First-principles data

DFT-PBEsol run on rutile germania (remark: without LO-TO splitting) finished: highest Γ-point phonon frequency = 817 cm-1 [lab value: highest zone-centre phonon = 870 cm⁻¹ (rutile, single crystal, B2g, Raman)]
PET-OMAD-S (machine-learned potential) run on In4As3Sb in P3m1 (remark: without LO-TO splitting) finished: highest Γ-point phonon frequency = 210 cm-1
DFT-PBEsol run on wurtzite zinc(II) oxide, +1.5% uniaxial strain along [0001] (remark: without LO-TO splitting) finished: highest Γ-point phonon frequency = 534 cm-1 [lab value: unstrained ZnO (P63mc): highest zone-centre phonon = 551.7 cm⁻¹ (single crystal, 10 K, inelastic neutron scattering)]
DFT-PBEsol run on W2TiTa in P4/mmm, #123 (remark: without LO-TO splitting) finished: highest Γ-point phonon frequency = 268 cm-1
DFT-PBEsol run on ZnLa in Pm-3m, #221, -1.5% biaxial strain in the (110) plane (remark: without LO-TO splitting) finished: highest Γ-point phonon frequency = 134 cm-1
DFT (LDA) run on berndtite (tin(IV) sulfide) in P-3m1, #164, at 6 GPa (remark: without LO-TO splitting) finished: highest Γ-point phonon frequency = 339 cm-1 [lab value: SnS2 (P-3m1) at ambient pressure: highest zone-centre phonon = 339 cm⁻¹ (single crystal, room-temperature far-infrared reflectivity)]
DFT-PBEsol run on full-Heusler InNi2Zr (remark: without LO-TO splitting) finished: highest Γ-point phonon frequency = 202 cm-1
PET-OMAD-S (machine-learned potential) run on CaPb3 in Pm-3m (remark: without LO-TO splitting) finished: highest Γ-point phonon frequency = 145 cm-1